Computed values

Pb2ZnSTe2 [I4/mmm] by r²SCAN → density 6.811 g/cm³, mean distance to the nearest neighbour 2.595 Å, lattice constant a 4.601 Å, lattice constant c 17.67 Å, mean distance from the Zn site to its 6 nearest neighbours 3.025 Å
CdPb2SnS4 [C2/m, no. 12], in the MgPb2SnS4 lattice by PBEsol → mean distance to the nearest neighbour 2.776 Å, mean distance from the Cd site to its 6 nearest neighbours 2.731 Å
C2H6N10S2 [P-1, no. 2] by optB86b-vdW → computed smallest direct gap 2.351 eV
Cs4AsI [R-3m, no. 166] by optPBE-vdW → density of states within about 0.4 eV of the Fermi level 0.661 states/eV per atom
C8H24Cl2CuN4O8 [P-1, no. 2] by PBEsol → net magnetic moment 0.0 μB/atom
La2Au3Sn6 [I4mm, no. 107] by PET-OMat-S (machine-learned potential) → volume 26 Å³/atom
BaZnSi [P6_3/mmc, no. 194] by PBEsol → density of states within about 0.2 eV of the Fermi level 0.346 states/eV per atom
Tl2VSCl5 [I4mm, no. 107] by BLYP → hole mass (harmonic mean over directions) 2.258 m_e
Ni5Au [P4/mmm, no. 123] by PBEsol → elastic constant C13 185.3 GPa, elastic constant C33 243.8 GPa, elastic constant C44 114.7 GPa, largest spin moment on one atom 0.657 μB, Poisson's ratio (Hill average) 0.335, longitudinal speed of sound in a polycrystal 5.217 km/s
Ba4BiO6 [R-3c, no. 167], biaxially strained by +1.2% in the (10-10) plane by r²SCAN → volume 19 Å³/atom
Y2Mo2O7 [Fd-3m, no. 227], at a pressure of 10 GPa by PBEsol → volume 12 Å³/atom; vs experimental value: Y2Mo2O7 (Fd-3m) at ambient pressure: volume 12.17 Å³/atom (diffraction)
C2H10N2O5 [P21212] by LDA → mean electron effective mass 1.77 m_e
Mo2Cu3Ni3 [P-6m2, no. 187] by PET-OMat-S (machine-learned potential) → formation energy 0.2 eV/atom
FeSnPb [Ima2, no. 46], ferromagnetic order by r²SCAN+rVV10 → density of states within about 0.4 eV of the Fermi level 0.574 states/eV per atom, spin polarisation near the Fermi level -35.50 %, largest spin moment on one atom 2.943 μB
Ti4CdC3 [P6_3/mmc, no. 194] by PET-OMAD-S (machine-learned potential) → formation energy -0.8 eV/atom
PtPd6Au [P4/mmm, no. 123] by EAM (force field) → lowest optical phonon at the zone centre (negative if imaginary) 77.46 cm⁻¹
Fe2CoMn3Ni2 [R3m, no. 160] by PBEsol (remark: doubtful) → volume 10 Å³/atom
VSSe [Cm, no. 8] by SOGGA → density of states within about 0.2 eV of the Fermi level 0.559 states/eV per atom, spin polarisation near the Fermi level -29.71 %, largest spin moment on one atom 0.721 μB
Ba8Cu3Pd3Zn2 [P1, no. 1] by r²SCAN → computed band gap 0.0 eV
FeTi2Ga2 [P4/mbm, no. 127] by optB88-vdW (remark: doubtful: it includes the strain energy of another functional's geometry) → formation energy -0.3 eV/atom
Ba2IrRhSb2F2 [P-4m2, no. 115] by vdW-DF-cx → density of states within about 0.2 eV of the Fermi level 0.537 states/eV per atom
BaSrCaLaTe4 [P2/m] by PET-OMat-S (machine-learned potential) → volume 37 Å³/atom
Sr4Ca2SnGeSe8 [C2/m, no. 12], sheared by +1.2% between the [001] and [010] axes by r²SCAN → mean distance to the nearest neighbour 2.999 Å, shortest distance from Sn to its first shell of neighbours 3.011 Å, longest distance from Sn to its first shell of neighbours 3.047 Å
Ga3Al2P4Sb [R3m, no. 160] by LAK → computed band gap 0.5 eV
Rb2MnBr4 [I4/mmm, no. 139] by PBEsol+SOC (remark: not the ground state) → net magnetic moment 0.7 μB/atom
MgZnSn2O6 [R3, no. 146] by LDA (remark: doubtful: it includes the strain energy of another functional's geometry) → formation energy -2.0 eV/atom
Cd2HgS2Se [Imm2, no. 44] by PBEsol (remark: without LO-TO splitting) → highest zone-center phonon frequency 281 cm-1
C20H8N2S4 [P2_1, no. 4], at a pressure of 1.5 GPa by optPBE-vdW → volume 11 Å³/atom; vs experimental value: C20H8N2S4 (P21) at ambient pressure: volume 12.16 Å³/atom (298 K, diffraction)
Ba4PtAg [C2/m, no. 12] by r²SCAN+rVV10 → formation energy -0.4 eV/atom
chalcopyrite magnesium silicon nitride, biaxially strained by +2.4% in the (001) plane by PBEsol → computed smallest direct gap 3.563 eV; vs experimental value: MgSiN2 (Pna21): smallest direct gap 6.35 eV (film, optical transmittance)
CaNaAuGeS4 [C2] by PBEsol → density 4.171 g/cm³, mean distance to the nearest neighbour 2.383 Å, lattice constant a 9.319 Å, lattice constant b 6.994 Å, lattice constant c 6.930 Å, β of the conventional cell 125.7 °
Bi2Sb4SeTe8 [Cm, no. 8], biaxially strained by +3.6% in the (001) plane by rev-vdW-DF2 → energy relative to the unstrained cell 15.51 meV/atom, mean in-plane stress, positive in tension 2.019 GPa